Volume, by material and method

Sm (P63/mmc): lab: 33.79 Å³/atom (diffraction) | calculated: PET-OMat-S (machine-learned potential) 34.27 Å³/atom; DFT-r2SCAN 39.25 Å³/atom; SevenNet-l3i5 (machine-learned potential) 34.33 Å³/atom; CHGNet 0.3.0 (machine-learned potential) 34.2 Å³/atom; DFT-PBE 38.59 Å³/atom
BaRh2Ge4S6 (Pbca): lab: 19.70 Å³/atom (293 K, diffraction) | calculated: DFT-r2SCAN 20.03 Å³/atom; HSEsol 19.21 Å³/atom; r2SCAN+rVV10 19.76 Å³/atom
C21H18O7 (P1): lab: 10.02 Å³/atom (293 K, diffraction) | calculated: r2SCAN+rVV10 9.01 Å³/atom
C4H8CuN2O4 (P21/c): lab: 8.43 Å³/atom (298 K, diffraction) | calculated: r2SCAN+D3(BJ) 8.062 Å³/atom; PET-OMat-S+D3(BJ) (machine-learned potential) 8.271 Å³/atom; r2SCAN+rVV10 7.99 Å³/atom; rVV10 8.339 Å³/atom; HSE06+D3 8.267 Å³/atom
Ba3Dy2P4S16 (Pbcn): lab: 24.72 Å³/atom (293 K, diffraction) | calculated: r2SCAN+D3 24.61 Å³/atom; r2SCAN+rVV10 24.64 Å³/atom; DFT-PBE 25.86 Å³/atom; DFT (LDA) 23.07 Å³/atom; PBE0 25.49 Å³/atom; DFT-r2SCAN 25.33 Å³/atom; DFT-PBEsol 24.1 Å³/atom; DFT-HSE06 25.56 Å³/atom
L12 LaPb3 (Pm-3m): lab: 30.16 Å³/atom (diffraction); 29.52 Å³/atom (diffraction) | calculated: AM05 29.78 Å³/atom; DFT-r2SCAN 30.28 Å³/atom; BEEF-vdW 31.7 Å³/atom; DFT-PBE 30.84 Å³/atom; PET-MAD-S 1.6 (machine-learned potential) 30.3 Å³/atom; RPBE 31.81 Å³/atom; DFT-PBEsol 28.98 Å³/atom; DFT (LDA) 28.14 Å³/atom
Dy2(SO3)2(SO4)·2H2O (C2/c): lab: 11.86 Å³/atom (296 K, diffraction) | calculated: DFT-r2SCAN 11.65 Å³/atom
Cu2C5NH4SCl (Pc): lab: 12.55 Å³/atom (298 K, diffraction) | calculated: DFT-r2SCAN 12.39 Å³/atom